1. antiperovskite SnBa3O (space group Pm-3m), ε_[001] = +1.5%, uniaxial: GGA-PBEsol volume per atom 31.5 Å³/atom [experiment: unstrained SnBa3O (Pm-3m): volume = 32.34 Å³/atom (diffraction)]